crystal; symmetry; system; experiment; functional; average volume per atom [Å³ per atom]
ordered Hf₀.₅Ti₀.₅O₂; No. 8; uniaxial strain ε = -1% along [010]; -; PBE; 13.5
InCu₇O₄; No. 12; -1% (100) biaxial strain; -; PBEsol; 13.9
Ga7Te10; R32; -; volume = 31.10 Å³/atom (diffraction); PBEsol; 30.7
BiNbTe₄; No. 74; -0.5% (010) biaxial strain; -; PET-OMAD-S (machine-learned potential); 32.3
SrZrZn₄Sb₄; No. 10; +3% (001) biaxial strain; -; PBEsol; 24.5
Nb2RuNiSi2; R-3m; -; -; MACE-MPA-0 (machine-learned potential); 16.0
ordered CuBr₀.₅I₀.₅; No. 26; -; -; PBE; 26.1
vanadium monoxide (VO); No. 166; uniaxial strain ε = +0.5% along [0001]; unstrained VO (Fm-3m): volume = 8.57 Å³/atom (diffraction); PBE; 9.7
CuZr; Cm; +3% biaxial strain in the (010) plane; -; MACE-MPA-0 (machine-learned potential); 18.1
MoSnSi; No. 153; -2% (0001) biaxial strain; -; MACE-MPA-0 (machine-learned potential); 15.9
half-Heusler DyPtBi; -; -; -; RPBE+U; 26.6
wurtzite cadmium sulphide; No. 186; -; volume = 25.12 Å³/atom (diffraction); PBE+D3(BJ); 25.0